Calculated properties

DFT-r2SCAN run on tetragonal dizinc titanate (P4₃22) finished: average energy of the polar LO modes = 74 meV, clamped-ion dielectric constant ε_∞ for polaron modeling = 4.85, zero-frequency permittivity ε(0) used in polaron modelling = 22.5
DFT-r2SCAN run on trigonal In₂Te (P3̄m1), (011̄2) surface plane finished: work function Φ = 3.72 eV
DFT-r2SCAN run on monoclinic Hf₅C₄N (C2/m) finished: theoretical VBM–CBM gap = 0.00 eV
DFT-r2SCAN run on monoclinic Sc₅Pt₂ (C2/c) finished: shear modulus μ = 21 GPa, modulus of elasticity = 58 GPa
DFT-r2SCAN run on M'-YTaO4 (P2/c) finished: volume = 12.3 Å³ per atom; vs expt.: volume 12.22 Å³/atom (diffraction)
DFT-PBEsol run on Ti₂InN MAX phase finished: e-ph-limited resistivity at 300 K, minimised over current direction = 31.47 μΩ cm, electrical resistivity anisotropy ratio (max/min) = 1.00, electron-phonon resistivity at 77 K in the Ziman approximation = 2.63 μΩ cm, phonon-limited temperature coefficient of resistivity α (300 K) = 0.428 % per K, Drude relaxation time at 300 K = 14.8 fs, plasma frequency (PBEsol) = 3.24 eV
DFT-r2SCAN run on CoPd5 (Cmmm), (131) surface finished: specific surface energy = 1.55 J/m²
r²SCANh run on tetragonal BeZnSi₂P₄ (I4̄) finished: theoretical direct gap E_g^dir = 2.04 eV, D_calc = 2.98 g/cm^3, formation energy with respect to competing phases = 11 meV atom⁻¹